Task: estimate the HSE06@PBE result for α-dilithium oxide (ε_biax = -1.2% in the (111) plane).
Answer: calculated minimum direct band gap 7.211 eV

Task: estimate the DFT (PBEsol) result for B1 potassium fluoride.
Answer: Voigt–Reuss–Hill shear modulus 18.43 GPa, E_Hill 46.88 GPa, c11 72.69 GPa, c12 15.00 GPa, c44 13.55 GPa and highest Γ-point phonon frequency of the simulation cell 204.0 cm-1
Experiment gives it a shear modulus of 16.4 GPa, a Young's modulus of 41 GPa, a C11 of 65.6 GPa (single crystal, 300 K), a C12 of 15 GPa (rocksalt) and a C44 of 12.52 GPa (single crystal, 300 K).

Task: estimate the DFT (PBEsol) result for geikielite (magnesium titanium trioxide).
Answer: a-axis lattice constant 5.050 Å, c 13.85 Å, volumetric mass density 3.913 g/cm^3 and avg. NN distance r_NN 1.901 Å
In experiments on it, a = 5.07, c = 13.95 Å (geikielite) and the density is 3.84 g/cm³ (rhombohedral).

Task: estimate the DFT (PBEsol) result for T2-MgAl2C2 [P-3m1] (under uniaxial strain of -1% in the [11-20] direction).
Answer: average transverse strain 0.265 %

Q: What does DFT (r2SCAN) give for LaSCl [P4/nmm]?
A: The calculated energy gap is 3.20 eV.

Task: estimate the DFT (PBEsol) result for HgAl2S4 [I-4].
Answer: volumetric mass density 4.104 g/cm^3, avg. NN distance r_NN 2.304 Å, a-axis lattice constant 5.508 Å, c 10.21 Å and average distance from the Hg site to its 4 nearest neighbors 2.543 Å
As measured, it has a density of 4.11 g/cm³ (tetragonal, chalcopyrite type, X-ray density) and a = 5.488, c = 10.26 Å (defect chalcopyrite, 298 K).

Q: What does DFT (PBEsol) give for TiSi3C4 [P-4m2] (-2% biaxial strain in the (001) plane)?
A: The strain perpendicular to the (001) plane is 1.564 %.

Q: What does PBEsol on HSE06 bands + spin-orbit coupling give for CuAu-ordered Ga0.5Al0.5N (remark: doubtful)?
A: The direction-averaged μ_e at room temperature is 1051 cm²/Vs, the μ_n (⊥ c, T = 300 K) is 1118 cm²/Vs and the mean μ_e in the strained plane at room temperature is 1118 cm²/Vs.
When Ga0.5Al0.5N (alloy, P63mc) is measured, the electron mobility is 74 cm²/(V s) (film, 4.4e+18 carriers per cm³, n-type, Si-In co-doped).

Q: What does SevenNet-0 (machine-learned potential) give for KO3Br [R3m] (ε_biax = +2.4% in the (0001) plane)?
A: The mean atomic volume is 18.9 Å³/atom.
In the lab, unstrained KO3Br (R3m) shows a volume of 16.95 Å³/atom (diffraction).

Q: What does DFT (PBEsol) give for VNbCB [R3m]?
A: The formation enthalpy is -0.52 eV per atom.

Q: What does DFT (PBEsol) give for LuAsO3 [R-3c]?
A: The mean atomic volume is 13.6 Å³/atom.

Task: estimate the DFT (PBEsol) result for HfMoC [P3m1] (remark: doubtful).
Answer: c-axis electron-phonon resistivity at room temperature 139.6 μΩ-cm and electron-phonon coupling strength λ 0.637

Task: estimate the DFT (PBE) result for rocksalt potassium bromide.
Answer: mean atomic volume 37.8 Å³/atom
As measured, KBr (Fm-3m) has a volume of 35.69 Å³/atom (diffraction).

Task: estimate the LAK result for zincblende zinc monoselenide (ε_biax = +1% in the (111) plane).
Answer: ΔE vs. the undeformed cell 2.375 meV/atom and average in-plane stress (tensile positive) 1.622 GPa

Q: What does DFT (PBEsol) give for MoRuNiAl [P4mm]?
A: The near-Fermi-level density of states (DOS, window half-width ≈ 0.2 eV) is 0.730 states/eV per atom, the average electron speed at the Fermi level is 3.711 10⁵ m/s, the Voigt–Reuss–Hill shear modulus is 109.8 GPa, the E_Hill is 283.9 GPa, the c11 is 371.9 GPa and the c12 is 129.0 GPa.

Q: What does DFT (PBEsol) give for cubic trivanadium silicide (remark: without LO-TO splitting)?
A: The ω_max(Γ) is 352 cm-1.

Q: What does DFT-LDA give for TiAl3 (titanium trialuminide) [P4/mmm] (cell parameters taken from CoAl3)?
A: The near-Fermi-level density of states (DOS, window half-width ≈ 0.2 eV) is 0.698 states/eV per atom.

Q: What does MACE-MPA-0 (machine-learned potential) give for TaAlN2 [P3m1]?
A: The mean atomic volume is 11.8 Å³/atom.

Task: estimate the DFT (PBEsol) result for rocksalt scandium monophosphide [Fm-3m].
Answer: mean atomic volume 18.1 Å³/atom
Measurements on ScP (Fm-3m) find a volume of 18.74 Å³/atom (diffraction).

Task: estimate the PET-OMAD-S (machine-learned potential) result for AuCu3-type YIn3.
Answer: mean atomic volume 23.8 Å³/atom
Experimentally, it has a volume of 24.33 Å³/atom (diffraction).

Task: estimate the LDA (VWN) result for YAg [Pm-3m].
Answer: near-Fermi-level density of states (DOS, window half-width ≈ 0.2 eV) 0.658 states/eV per atom and average electron speed at the Fermi level 5.405 10⁵ m/s

Task: estimate the DFT-LDA result for LaAl2 (lanthanum dialuminide) [Fd-3m] (cell parameters taken from CaAl2).
Answer: near-Fermi-level density of states (DOS, window half-width ≈ 0.2 eV) 0.608 states/eV per atom

Q: What does AM05 give for alpha-germanium(II) telluride [R3m] (P = 1 GPa)?
A: The calculated minimum direct band gap is 0.433 eV.

Q: What does r²SCAN+D4 give for rhombohedral tetraaluminium tricarbide (ε_biax = +0.5% in the (0001) plane)?
A: The calculated minimum direct band gap is 2.368 eV.

Q: What does DFT (r2SCAN) give for antifluorite Rb2Se [Fm-3m] (remark: doubtful)?
A: The hole eff. mass (directional harmonic avg.) is 2.673 mₑ.

Q: What does DFT (PBEsol) give for Sr2Sn [Pnma] (remark: doubtful: the gap is so narrow that the bands may be crossed or inverted)?
A: The calculated minimum direct band gap is 0.080 eV.

Q: What does SevenNet-0 (machine-learned potential) give for AlB2N2P [I-4m2] (remark: doubtful: it relaxed to a cell whose proportions differ from the given one's by over 8%)?
A: The mean atomic volume is 9.1 Å³/atom.

Task: estimate the DFT (PBEsol) result for face-centered cubic gold (P = 6 GPa).
Answer: bulk modulus 209 GPa
In experiments on Au (Fm-3m) at ambient pressure, the bulk modulus is 173.2 GPa (300 K).

Task: estimate the vdW-DF2 result for B32 LiGa (ε_biax = -3% in the (001) plane).
Answer: lowest zone-centre optic mode frequency (negative when imaginary) 140.8 cm-1

Q: What does rev-vdW-DF2 give for BN [F-43m]?
A: The Voigt–Reuss–Hill shear modulus is 383.5 GPa, the E_Hill is 858.1 GPa, the c11 is 781.7 GPa, the c12 is 172.0 GPa and the c44 is 447.1 GPa.
Experiment gives it a shear modulus of 405 GPa (cubic (c-BN)), a Young's modulus of 850 GPa (cubic, ceramic, 298 K), a C11 of 820 GPa, a C12 of 190 GPa and a C44 of 480 GPa.

Task: estimate the DFT (PBEsol) result for ceria (ceric oxide) (under uniaxial strain of -1% in the [111] direction).
Answer: mean atomic volume 13.1 Å³/atom
Measurements on unstrained CeO2 (Fm-3m) find a volume of 13.19 Å³/atom (295 K, diffraction).

Task: estimate the DFT (PBEsol) result for rocksalt columbium carbide [Fm-3m] (ε_biax = +1% in the (001) plane).
Answer: near-Fermi-level density of states (DOS, window half-width ≈ 0.2 eV) 0.367 states/eV per atom, average electron speed at the Fermi level 8.097 10⁵ m/s, free-carrier plasma energy averaged over all directions 7.468 eV, in-plane Drude plasma frequency 7.466 eV, Drude ħω_p (c-axis component) 7.473 eV and direction-averaged resistivity scaling figure of merit (ρ_0λ) 7.197 10⁻¹⁶ Ω m²